{"compound": "rock salt GaN", "space_group": "Fm-3m, no. 225", "method": "r²SCAN", "calculated band gap [eV]": 1.10, "experiment": "GaN (P63mc): band gap 3.39 eV (bulk)"}
{"compound": "LiCrRu2", "space_group": "Fm-3m", "method": "WC", "density of states within about 0.2 eV of the Fermi energy [states/eV per atom]": 0.818, "average band velocity magnitude at E_F [10⁵ m/s]": 3.462}
{"compound": "ZrSiC2", "space_group": "P63mc, no. 186", "method": "GGA-PBE", "unit cell dimension a [Å]": 3.313, "cell length c [Å]": 11.30, "ρ [g/cm3]": 4.429, "nearest-neighbor distance averaged over all atoms [Å]": 1.983}
{"compound": "NiIBr", "system": "sheet, +2% biaxial strain in its plane", "method": "r²SCAN", "largest local magnetic moment (spin contribution) [μ_B]": 1.471}
{"compound": "wurtzite ZnO", "space_group": "P63mc, no. 186", "method": "DFT-LDA", "atomic volume [Å³/atom]": 11.4, "experiment": "volume 11.80 Å³/atom (diffraction)"}
{"compound": "2H-SiC", "system": "(0001)-plane biaxial strain: +3%, cell clamped out of plane", "method": "HSE", "calculated E_g^dir [eV]": 4.707, "experiment": "unstrained SiC (cubic, F-43m): smallest direct gap 6.0 eV (300 K)"}
{"compound": "PtReS4", "space_group": "P2/m, no. 10", "system": "at 1 GPa", "method": "rev-vdW-DF2", "d_max from Re to its first coordination shell [Å]": 2.400, "volume strain ε_V [%]": -2.091}
{"compound": "RuCoAl2", "space_group": "P4/mmm", "system": "-2.4% biaxial strain in the (001) plane, other dimensions held", "method": "GGA-PBEsol", "remark": "without LO-TO splitting", "highest phonon wavenumber at q = 0 (without LO–TO splitting) [cm-1]": 410}
{"compound": "ZrSi4N5", "space_group": "R-3m, no. 166", "method": "MACE-MPA-0 (machine-learned potential)", "enthalpy of formation [eV per atom]": -0.42}
{"compound": "NiBe3", "space_group": "Pm-3m, no. 221", "method": "r²SCAN", "enthalpy of formation [eV per atom]": -0.26}
{"compound": "HfMoN2", "space_group": "P-3m1, no. 164", "system": "(0001) biaxial strain, ε = +1.5%", "method": "GGA-PBE", "out-of-plane strain normal to (0001) [%]": -0.795}
{"compound": "Sc2In3AlN6", "space_group": "Pm, no. 6", "system": "-2% [100] uniaxial strain", "method": "r²SCAN", "CBM effective mass [m_0]": 0.48}
{"compound": "TaPO", "space_group": "P21/c, no. 14", "method": "GGA-PBE", "density of states within about 0.4 eV of the Fermi energy [states/eV per atom]": 0.352}
{"compound": "Ag2O3", "space_group": "Fdd2", "system": "-0.5% uniaxial strain along [001]", "method": "GGA-PBEsol", "unit cell dimension a [Å]": 10.45, "b lattice parameter [Å]": 12.85, "cell length c [Å]": 3.665, "ρ [g/cm3]": 7.120, "nearest-neighbor distance averaged over all atoms [Å]": 1.978, "shortest Ag nearest-neighbour distance [Å]": 1.956, "experiment": "Ag2O3 (Fdd2): a = 10.49, b = 12.869, c = 3.664 Å (diffraction, on the paper's own axes); unstrained Ag2O3 (Fdd2): density 7.084 g/cm³"}
{"compound": "γ-ZrH", "space_group": "P42/mmc", "system": "at 12 GPa", "method": "DFT-LDA", "remark": "without LO-TO splitting", "highest phonon wavenumber at q = 0 (without LO–TO splitting) [cm-1]": 1524}
{"compound": "MnPtSb", "space_group": "F-43m", "method": "r²SCAN", "density of states within about 0.2 eV of the Fermi energy [states/eV per atom]": 0.301, "average band velocity magnitude at E_F [10⁵ m/s]": 8.152, "spin polarisation of the electronic states near the Fermi level [%]": 42.44, "arithmetic mean of the Voigt and Reuss shear moduli [GPa]": 35.37, "VRH-averaged elastic modulus E [GPa]": 96.47, "elastic stiffness coefficient c11 [GPa]": 151.5}
{"compound": "CsLiTa2O6", "space_group": "Amm2, no. 38", "method": "MACE-MPA-0 (machine-learned potential)", "lowest zone-center optical phonon frequency (negative if imaginary) [cm-1]": -113.0}
{"compound": "RuPt2Ni", "space_group": "P4/mmm", "system": "-2.4% uniaxial strain along [110]", "method": "GGA-PBEsol", "remark": "doubtful", "average band velocity magnitude at E_F [10⁵ m/s]": 2.800}
{"compound": "tetragonal Zr2Fe", "method": "r²SCAN", "lowest zone-center optical phonon frequency (negative if imaginary) [cm-1]": 78.06}
{"compound": "OsPAs", "space_group": "Pmn21", "system": "at 8 GPa", "method": "GGA-PBE", "unit cell dimension a [Å]": 2.944, "b lattice parameter [Å]": 5.256, "cell length c [Å]": 6.027, "ρ [g/cm3]": 10.55, "nearest-neighbor distance averaged over all atoms [Å]": 2.331, "shortest Os nearest-neighbour distance [Å]": 2.319}
{"compound": "SrTiO3", "space_group": "P4mm, no. 99", "method": "rigid-ion Morse (force field)", "remark": "doubtful", "atomic volume [Å³/atom]": 12.1, "experiment": "SrTiO3 (Pm-3m): volume 11.91 Å³/atom (diffraction)"}
{"compound": "CsBrF6", "space_group": "R-3, no. 148", "system": "-1.5% [0001] uniaxial strain", "method": "PBE+D3(BJ)", "atomic volume [Å³/atom]": 18.3, "experiment": "unstrained CsBrF6 (R-3): volume 17.48 Å³/atom (diffraction)"}
{"compound": "Cu7In3", "space_group": "C2, no. 5", "method": "GGA-PBE", "⟨d_NN⟩ (Cu site, 12-fold coordination) [Å]": 2.776}
{"compound": "CaPd2As2", "space_group": "I4/mmm, no. 139", "system": "(001)-plane biaxial strain: -4.5%, cell clamped out of plane", "method": "GGA-PBEsol", "remark": "without LO-TO splitting", "highest phonon wavenumber at q = 0 (without LO–TO splitting) [cm-1]": 308}
{"compound": "ordered Hg0.375Zn0.625Te", "space_group": "P3m1, no. 156", "method": "Stillinger-Weber (force field)", "bulk modulus B [GPa]": 49}
{"compound": "HfSi2CGe2", "space_group": "P3m1, no. 156", "method": "PET-OMat-S (machine-learned potential)", "enthalpy of formation [eV per atom]": 0.18}
{"compound": "LaIn2Bi2As", "space_group": "P-6m2", "system": "at 1 GPa", "method": "DFT-LDA", "unit cell dimension a [Å]": 4.829, "cell length c [Å]": 10.79, "ρ [g/cm3]": 6.568, "nearest-neighbor distance averaged over all atoms [Å]": 2.776, "⟨d_NN⟩ (La site, 3-fold coordination) [Å]": 2.788}
{"compound": "Ba2ZrTiO6", "space_group": "P4mm, no. 99", "method": "DFT-LDA", "lowest zone-center optical phonon frequency (negative if imaginary) [cm-1]": -260.9, "average high-frequency dielectric constant": 5.710, "isotropically averaged refractive index n(λ → ∞)": 2.389}
{"compound": "SnGe", "space_group": "Imm2", "system": "-1% biaxial strain in the (010) plane", "method": "GFN1-xTB (tight binding)", "atomic volume [Å³/atom]": 28.3}
{"compound": "MgSnAl4O8", "space_group": "F-43m, no. 216", "method": "PBEsol+D3(BJ)", "remark": "doubtful: it includes the strain energy of another functional's geometry", "enthalpy of formation [eV per atom]": -2.65}
{"compound": "Pb2SSe", "space_group": "P3m1", "method": "r²SCAN", "remark": "without LO-TO splitting", "highest phonon wavenumber at q = 0 (without LO–TO splitting) [cm-1]": 206}
{"compound": "Co4NiSi10", "space_group": "R-3m, no. 166", "method": "MACE-MPA-0 (machine-learned potential)", "bulk modulus B [GPa]": 188}